Calculated properties

| crystal | symmetry | case | method | mean atomic volume [A^3/atom] | experiment |
|---|---|---|---|---|---|
| Mo2WRu3Ni6 | C2/m | -1.2% biaxial strain in the (001) plane | r2SCAN | 12.3 | - |
| Ga4Sn3GeSe4 | Cm | - | rVV10 | 28.7 | - |
| GaBP2 | P-4m2 | +1.6% [100] uniaxial strain | PBEsol | 15.6 | - |
| MgAs2O6 | P-31m | -0.8% [11-20] uniaxial strain | LDA | 10.0 | - |
| CrNi5 | Cmmm | - | PBEsol | 10.5 | - |
| Cs2TiSe3 | Cmcm | - | r2SCAN | 35.4 | - |
| spinel CdIn2O4 | - | - | mBEEF | 14.1 | volume 13.75 Å³/atom (diffraction) |
| Au2BrI | P-421m | +1% [110] uniaxial strain | PET-MAD-S 1.6+D3(BJ) (machine-learned potential) | 29.5 | - |
| LaYInZn | F-43m | - | r2SCAN | 27.0 | - |
| K3Ag3As2 | R-3m | - | PBEsol | 26.8 | volume 27.64 Å³/atom (diffraction) |
| RbClF | I4/mmm | - | PBEsol | 24.3 | - |
| PdIr2Si2 | P-3m1 | - | r2SCAN | 14.4 | - |
| PtPd3 | Cmmm | - | LDA | 14.3 | - |
| Sr5CaGa4As8 | C2 | - | r2SCAN | 26.5 | - |
| half-Heusler YPdSb | - | (001) biaxial strain, ε = -3.6% | SevenNet-l3i5 (machine-learned potential) | 23.4 | - |
| NiRhF6 | R-3 | (0001) biaxial strain, ε = -1.2% | PET-OMat-S (machine-learned potential) | 12.4 | - |
| Cd2HgMgS4 | Pmm2 | - | LDA | 23.5 | - |
| β-Bi2Ti4O11 | - | - | PET-OMAD-S (machine-learned potential) | 12.1 | volume 12.24 Å³/atom (diffraction) |
| PtN2 | Pa-3 | - | HSE06 | 9.1 | - |
| WRu2Ni | P4/mmm | - | r2SCAN+rVV10 | 13.2 | - |
| Sc2ZrTiIn2 | P-3m1 | - | HSE06 | 21.8 | - |
| Mo3W5 | Cmmm | - | HISS | 15.6 | - |
| LuScHfC2 | Imm2 | - | PET-MAD-S 1.6 (machine-learned potential) | 16.0 | - |
| LaScIn2N4 | Cmmm | - | LDA | 13.3 | - |
| Co4AlIn2Ge | Pmmm | (001) biaxial strain, ε = +4.5% | PBEsol | 13.9 | - |
| BaCaNi | P21/m | -1% [100] uniaxial strain | GAM | 36.1 | - |
| YO2 | P-1 | - | optB88-vdW | 13.5 | YO2 (P21/c): volume 17.16 Å³/atom (diffraction) |
| Nb2Ru | P-3m1 | - | r2SCAN-L | 16.5 | - |
| Ti3WPd2 | Cmmm | - | PET-MAD-S 1.6 (machine-learned potential) | 15.6 | - |
| PbGe2SeTe2 | P3m1 | - | LDA | 26.5 | - |
| InAlBP3 | Cm | -1.2% [010] uniaxial strain | WC | 18.3 | - |
| TaZr2Te6 | P-3m1 | - | LDA | 27.0 | - |